First-principles data

MgPbSSe in R3m / DFT-PBE (remark: doubtful) / static dielectric constant: 47.3
SrAl4 in I4/mmm / PBE+D3(BJ) (remark: doubtful: it includes the strain energy of another functional's geometry) / formation energy: -0.20 eV/atom
NbTaC2 in P-6m2, hexagonal, +3% uniaxial strain along [11-20] / DFT (LDA) / density of states within about 0.2 eV of the Fermi level: 0.444 states/eV per atom / mean Fermi velocity: 5.955 10⁵ m/s
Ga3In2YSc3As9 in P31m, trigonal / DFT-PBEsol / density: 5.946 g/cm³ / mean distance to the nearest neighbour: 2.697 Å / lattice constant a: 6.667 Å / lattice constant c: 9.698 Å / mean distance from the As site to its 6 nearest neighbours: 2.751 Å
α-quartz silicon dioxide in P3221, trigonal / DFT-r2SCAN / formation energy: -3.06 eV/atom [experiment: formation enthalpy = -910.94 kJ/mol, or -3.1471 eV/atom (alpha quartz)]
RbCs2F3 in I4/mmm, tetragonal / r2SCAN+D4+SOC / calculated smallest direct gap: 5.976 eV
GaScO3 in R32, rhombohedral / HSEsol / calculated band gap: 5.62 eV
4H-PbI2 in P63mc / DFT-HSE06 / calculated band gap: 2.84 eV [experiment: PbI2 (P63mc): band gap = 2.49 eV (nanostructure, 27 nm, 4 K, band-edge exciton photoluminescence peak wavelength)]
CdTiCl6, sheet / RPBE / electron affinity: 5.82 eV
SiGeO4 in P-421m / DFT-HSE06 / calculated band gap: 4.60 eV
VSi2 (vanadium disilicide) in I4/mmm, tetragonal / PET-MAD-S 1.6 (machine-learned potential) / volume: 12.4 Å³/atom [experiment: VSi2 (P6422): volume = 12.82 Å³/atom (diffraction)]
GeFCl in P4/nmm, tetragonal / DFT-r2SCAN / density: 4.086 g/cm³ / mean distance to the nearest neighbour: 2.498 Å / lattice constant a: 3.700 Å / mean distance from the Ge site to its 4 nearest neighbours: 2.326 Å